DFT-r2SCAN gives HfSiO4 [No. 113] (remark: without LO-TO splitting) a highest phonon wavenumber at q = 0 (without LO–TO splitting) of 888 cm⁻¹. Experimentally, HfSiO4 (I41/amd) has a highest zone-centre phonon of 1022 cm⁻¹ (powder, Raman spectroscopy).
LDA (VWN) gives B2 RhAl (uniaxially strained by -1% along [110]) an average DOS within approximately ±0.2 eV of the Fermi level of 0.310 states/eV per atom and an average Fermi velocity of 5.252 10⁵ m/s.
DFT-r2SCAN predicts that In3GaAs3Sb [R3m] has a cell volume per atom of 28.6 Å³ per atom.
DFT-r2SCAN predicts that ordered SnS1.5Te0.5 [No. 164] (remark: doubtful: it includes the strain energy of another functional's geometry) has a formation energy from the elements of -0.39 eV atom⁻¹.
DFT-r2SCAN predicts that CrGe2 [No. 180] (with the lattice vectors of CrSi2) has a theoretical band gap of 0.47 eV.
DFT-HSE06 predicts that wurtzite InAs [P63mc] (-1% uniaxial strain along [11-20]) has a theoretical band gap of 0.41 eV. Experimentally, InAs (wurtzite, P63mc) has a band gap of 0.44 eV (nanostructure, 300 K, polarized photocurrent spectroscopy).
r²SCAN+rVV10 predicts that Ni3Sn-type MoRh3 has an average DOS within approximately ±0.2 eV of the Fermi level of 0.794 states/eV per atom.
DFT-PBEsol gives Si2GeC [No. 12] a cell volume per atom of 15.2 Å³ per atom.